DFT results

C3 Ge5 [#25] was studied in TPSS, where its calculated energy band gap equals 0.0 eV. As measured, unstrained Ga1 In1 O3 (β-Ga2O3 type, C2/m) has a band gap of 3.3 eV (approximate). Ga1 In1 O3 [#161] ((0001) in-plane biaxial strain of +3%) was studied in PBEsol, where its calculated energy band gap equals 1.2 eV. Ag1 Li1 Se1 [#123] was studied in r2SCAN, where its calculated energy band gap equals 0.0 eV. Within revPBE, cubic calcium zirconium trioxide (at the lattice parameters of SrZrO$_3$) is found to have a calculated energy band gap of 3.3 eV. Within LDA, Al3 In1 N4 [#156] ((0001) in-plane biaxial strain of +2%) is found to have a calculated energy band gap of 1.5 eV. Within r2SCAN, Ge1 Ni2 Zn1 [#225] (P = 6 GPa) is found to have a calculated energy band gap of 0.0 eV. LiPN2 [I-42d] (-1.5% biaxial strain in the (001) plane) was studied in GW (G₀W₀@PBE), where its calculated energy band gap equals 5.3 eV. Ge1 O6 Sr1 Ti2 [#123] (P = 6 GPa) was studied in GW (G₀W₀@PBE), where its calculated energy band gap equals 3.4 eV. Al5P2As3 [R3m] (+0.5% biaxial strain in the (0001) plane) was studied in r2SCAN, where its calculated energy band gap equals 1.7 eV. Within PBEsol, half-Heusler LuPtSb [F-43m] is found to have a calculated energy band gap of 0.0 eV. Within PBEsol, ZrMo2NbN4 [Cmmm] (on the lattice of ZrTi2NbN4) is found to have a calculated energy band gap of 0.0 eV. Within HSE06, Cd1 Cu4 Se8 Si2 Zn1 [#6] is found to have a calculated energy band gap of 1.6 eV. B3 N2 P1 [#8] (uniaxially strained by +2.4% along [010]) was studied in HSE06@PBE, where its calculated energy band gap equals 2.1 eV. CaMg2Bi2 [P-3m1] was studied in PBEsol, where its calculated energy band gap equals 0.5 eV. O3 Pb1 Ru1 [#221] (P = 5 GPa) was studied in PBEsol, where its calculated energy band gap equals 0.0 eV. Within PBE, Ge1 O8 Si3 [#5] is found to have a calculated energy band gap of 5.0 eV. Within HSE06, Bi1 Ge2 Sb3 Te8 [#21] (remark: doubtful: the step to a band edge, which was taken from another method's bands, may not hold here) is found to have a calculated energy band gap of 0.0 eV. strontiofluorite (strontium difluoride) ((110) in-plane biaxial strain of +1.6%) was studied in LDA, where its calculated energy band gap equals 6.8 eV. Within HSE06@PBE, As2 Be2 Ca1 [#164] (uniaxially strained by +1% along [0001]) is found to have a calculated energy band gap of 1.4 eV. Within PBE, Mg4 Se1 Te3 [#156] ((0001) in-plane biaxial strain of -0.75%) is found to have a calculated energy band gap of 1.9 eV. Within PBE+D3(BJ), I2 La1 N2 Sb1 [#25] (P = 1 GPa) is found to have a calculated energy band gap of 0.0 eV. Within HSE06, As1 I2 K1 Sr2 [#187] is found to have a calculated energy band gap of 1.5 eV. Mn3FePd3Ni [Imm2] (-1.5% uniaxial strain along [100]) was studied in r2SCAN (remark: not the ground state), where its calculated energy band gap equals 0.0 eV. Measurements on Ga0.75Al0.25As (alloy, F-43m) find a band gap of 1.81 eV (film, 300 K, direct, reflectivity). Within HSE06@PBE, Al1 As4 Ga3 [#38] (uniaxially strained by -1.5% along [001]) is found to have a calculated energy band gap of 1.1 eV. C1 Ge3 Si3 Sn1 [#38] was studied in PBE, where its calculated energy band gap equals 0.0 eV. Within WC, Br2 Cl2 Cu1 Ga1 [#8] is found to have a calculated energy band gap of 0.6 eV. Experimentally, Ga2PAs (alloy, F-43m) has a band gap of 2.0 eV (300 K). Within HSE06@PBE, CuAu-ordered Ga$_2$PAs [#115] is found to have a calculated energy band gap of 1.9 eV. Within PBE, Eu1 Te2 Zn1 [#166] is found to have a calculated energy band gap of 0.0 eV. Within PBEsol, gamma-Ge3N4 [Fd-3m] is found to have a calculated energy band gap of 2.1 eV. Measurements on unstrained CdCl2 (R-3m) find a band gap of 6.4 eV (single crystal, near-normal-incidence reflectance). CdCl$_2$ (cadmium dichloride) [#166] ((0001) in-plane biaxial strain of -1%) was studied in LDA, where its calculated energy band gap equals 3.2 eV. Within B3PW91, In1 Sb1 Se2 [#156] is found to have a calculated energy band gap of 1.7 eV. WMoTe4 [P-6m2] was studied in LDA, where its calculated energy band gap equals 0.7 eV.